CdMgZn2Te4 [I-4]
functional: r2SCAN meta-GGA
theoretical density: 5.139 g/cm^3
mean distance to the closest neighbouring atom: 2.695 angstrom
a: 6.336 angstrom
cell length c: 12.52 angstrom
mean distance d_avg of the 4 nearest atoms from the Mg site: 2.794 angstrom

Cd2HgZnSe4 [P-4m2]
functional: r2SCAN meta-GGA
volume per atom: 27.4 A^3/atom

CaNi2Al [R-3m]
functional: PET-OMat-S (machine-learned potential)
volume per atom: 18.2 A^3/atom

Lu₂SbO₂ [I4/mmm, tetragonal]
functional: DFT (PBEsol)
density of states within about 0.2 eV of the Fermi energy: 0.119 states/eV per atom
directionally averaged bare plasma frequency: 4.889 eV
Drude ħω_p (ab-plane component): 5.981 eV
c-axis unscreened plasma energy: 0.385 eV
product of resistivity and electron mean free path, averaged over directions: 23.98 10⁻¹⁶ Ω m²
basal-plane ρλ: 16.02 10⁻¹⁶ Ω m²

Hf₂SnGeO₈ [I4̄m2, tetragonal]
functional: RPA@r2SCAN
HfGeO₄–HfSnO₄ mixing energy (I41/amd endmembers as reference): 15.66 meV/atom

SrAl₂Te₄ [I422, tetragonal]
functional: SCAN
remark: doubtful: it includes the strain energy of another functional's geometry
enthalpy of formation: -0.95 eV per atom

Mg₂PbS₃ [P3̄m1, trigonal]
functional: DFT (PBEsol)
m_h* (harmonic average over directions): 0.396 m_e
polycrystalline shear modulus in the Voigt-Reuss-Hill approximation: 40.74 GPa
Young's modulus E in the Hill approximation: 102.5 GPa
C11: 115.5 GPa
C12: 42.43 GPa

Ta₃Mn₃Ir₃Al₂Tl [Imm2, orthorhombic], -2.25% (001) biaxial strain, out-of-plane dimension fixed
functional: HISS
calculated VBM–CBM gap: 1.29 eV

CsPbBr3 [R-3c], +1.5% biaxial strain in the (0001) plane
functional: MACE-MPA-0+D3(BJ) (machine-learned potential)
volume per atom: 41.2 A^3/atom
observed: unstrained CsPbBr3 (Pnma): volume = 39.83 Å³/atom (diffraction)

GeSi₂ [P3̄m1, trigonal], +1% biaxial strain parallel to (0001)
functional: r2SCAN meta-GGA
energy relative to the unstrained structure: 2.683 meV/atom
average in-plane stress (tensile positive): 2.109 GPa

CaInP [P3m1]
functional: DFT (PBEsol)
C13: 26.81 GPa
C33: 62.46 GPa
C44: 27.17 GPa
Poisson's ratio from the Hill-averaged bulk and shear moduli: 0.245
polycrystalline longitudinal sound velocity: 4.484 km s⁻¹
polycrystalline shear wave velocity: 2.605 km s⁻¹

CrAlF₆ [R3̄, rhombohedral]
functional: DFT (PBEsol)
magnetic moment per atom: 0.38 μB per atom